{"compound": "Ta2O5", "space_group": "Cm", "method": "LAK", "theoretical minimum direct band gap [eV]": 3.806, "expt.": "Ta2O5 (Amm2): band gap 4.0 eV (powder, diffuse reflectance)"}
{"compound": "ordered Si0.5Ge0.5", "space_group": "Pmma", "method": "WC", "theoretical minimum direct band gap [eV]": 0.342}
{"compound": "Cd3ZnTe4", "space_group": "P-43m", "method": "HSE06@PBE", "theoretical minimum direct band gap [eV]": 1.369}
{"compound": "cubic BaTiO3", "space_group": "Pm-3m", "method": "GW (G0W0 from PBE)", "theoretical minimum direct band gap [eV]": 3.163, "expt.": "band gap 3.41 eV (thermal gap from high-temperature equilibrium conductivity (above 600 C), conductivity minimum vs PO2)"}
{"compound": "Sn2GeSi3N8", "space_group": "Pm", "method": "r²SCAN", "theoretical minimum direct band gap [eV]": 2.396}
{"compound": "Ge2Sc2S2Te3", "space_group": "Cm", "system": "under an applied pressure of 6 GPa", "method": "PBE", "theoretical minimum direct band gap [eV]": 0.288}
{"compound": "CsBa2AsCl2", "space_group": "P-6m2", "method": "vdW-DF-C09", "theoretical minimum direct band gap [eV]": 1.072}
{"compound": "Cs2Ni3P2I2", "space_group": "Fmm2", "system": "+1% (100) biaxial strain", "method": "PBEsol", "theoretical minimum direct band gap [eV]": 1.352}
{"compound": "cubic BaZrO3", "space_group": "Pm-3m", "system": "at 8 GPa, started as Amm2", "method": "GW (G0W0 from PBE)", "theoretical minimum direct band gap [eV]": 4.939, "expt.": "BaZrO3 (cubic perovskite, Pm-3m) at ambient pressure: smallest direct gap 4.89 eV (UV-visible transmittance)"}
{"compound": "cubic perovskite AlBiO3", "method": "HSE06", "theoretical minimum direct band gap [eV]": 2.934}
{"compound": "Au2O3", "space_group": "Fdd2", "method": "r²SCAN", "theoretical minimum direct band gap [eV]": 1.515}
{"compound": "Zr3N4", "space_group": "Fd-3m", "method": "LDA", "theoretical minimum direct band gap [eV]": 0.633, "expt.": "Zr3N4 (cubic Th3P4 type, I-43d): band gap 1.6 eV (direct; spectroscopy combined with theory, soft X-ray spectroscopy)"}
{"compound": "BiSbS3", "space_group": "C2", "method": "HSE06", "theoretical minimum direct band gap [eV]": 1.857}
{"compound": "TiO2", "space_group": "Fd-3m", "system": "-0.75% biaxial strain in the (110) plane", "method": "PBE0", "theoretical minimum direct band gap [eV]": 5.697, "expt.": "unstrained TiO2 (anatase, I41/amd): smallest direct gap 3.5 eV"}
{"compound": "ZrSi4C5", "space_group": "P3m1", "method": "PBE", "theoretical minimum direct band gap [eV]": 1.048}
{"compound": "In3GaAl2N6", "space_group": "Cm", "system": "-2.4% (001) biaxial strain", "method": "rev-vdW-DF2", "theoretical minimum direct band gap [eV]": 0.910}